We ran PBE on substitutional Si on the P site (Si_P) in rhombohedral K4 P2 Zn1 (space group R3̄m) (1 in 8) and found that its maximum site-projected spin moment is 0.567 μB.
When the (110) surface plane of tetragonal Mn1 Ni1 O2 (space group P4/mmm) (6.5 Å film) is calculated with LDA (remark: not the ground state), the maximum site-projected spin moment is 4.324 μB.
We ran LDA on NaCrSe2 (space group R-3m) and found that its maximum site-projected spin moment is 2.808 μB. In the lab, it shows an ordered moment of 2.3 μB (for Cr, neutron diffraction).
When LiNbO3-type GaFeO3 (space group R3c) is calculated with PBEsol (remark: not the ground state), the maximum site-projected spin moment is 3.999 μB. As measured, GaFeO3 (Pc2_1n, Pna21) has an ordered moment of 4.5 μB (for Fe, Fe2 site).
When NaFeO2 (space group C2/m) is calculated with PW91+U, the maximum site-projected spin moment is 4.213 μB. Experiment gives NaFeO2 (β, Pna21) an ordered moment of 4.2 μB (for Fe, 290 K).
When the (11-20) surface of O3-type NaCrS2 (space group R-3m) (3.5 Å film) is calculated with PBEsol, the maximum site-projected spin moment is 2.797 μB.
When hexagonal Ba3 Na1 O9 Ru2 (space group P6₃/mmc) is calculated with PBE (remark: not the ground state), the maximum site-projected spin moment is 1.128 μB.
We ran PBEsol+U on orthorhombic Nb1 O4 V1 (space group Pmma) and found that its maximum site-projected spin moment is 1.719 μB.
When Cl substituting for O (site 2 of 2) in a sheet of MoO2Br2 (25% Cl) is calculated with PBE (remark: doubtful), the maximum site-projected spin moment is 0.567 μB.
We ran HSEsol on the (100) surface plane of tetragonal Cl1 Fe1 O3 Sr2 (space group P4/nmm) (5.8 Å film) (remark: not the ground state; doubtful: differences from other cells or methods may come from unequal k-meshes, smearings or other settings) and found that its maximum site-projected spin moment is 3.883 μB.
We ran PBE on tetragonal Ir1 Na4 O4 (space group I4/m) and found that its maximum site-projected spin moment is 1.628 μB.
When tetragonal Co4 Rh1 (space group I4/m) is calculated with PBEsol, the maximum site-projected spin moment is 1.703 μB.
When LiFeO2 (space group R-3m) is calculated with r²SCAN, the maximum site-projected spin moment is 3.847 μB. Experimentally, LiFeO2 (tetragonal, I41/amd) has an ordered moment of 4.5 μB (for Fe, 77 K).
When tetragonal Cr2 O6 V1 (space group P4₂/mnm) is calculated with PBEsol, the maximum site-projected spin moment is 2.124 μB.
We ran r²SCAN+rVV10 on monoclinic nickel gallium sulfide (space group C2/m) and found that its maximum site-projected spin moment is 1.354 μB.
We ran PBE on N substituting for O in LaOH (space group P4/nmm) (1 in 8) and found that its maximum site-projected spin moment is 0.579 μB.
When CrSiTe3 (space group R-3) is calculated with HSE06, the maximum site-projected spin moment is 3.441 μB. Experimentally, it has an ordered moment of 2.86 μB (layered rhombohedral, single crystal, for Cr, 2 K, dc magnetization).
When substitutional Zr on the Ta site (Zr_Ta) in orthorhombic O5 Ta1 V1 (space group Pnma) (1 in 4) is calculated with SCAN, the maximum site-projected spin moment is 0.244 μB.
When H4FeO2Cl2 (space group C2/m) is calculated with LDA, the maximum site-projected spin moment is 3.428 μB.
When N substituting for O (next to 1 Cd, 2 Mg and 1 Zn) in MgCdZn2O4 (space group Pm) (1 in 16) is calculated with PBEsol (remark: doubtful), the maximum site-projected spin moment is 0.432 μB.
We ran AM05 on FeNiF4 (space group Cmmm) (remark: doubtful: the moment doesn't fit the electron count, so bands are partly filled on this k-mesh) and found that its maximum site-projected spin moment is 3.680 μB.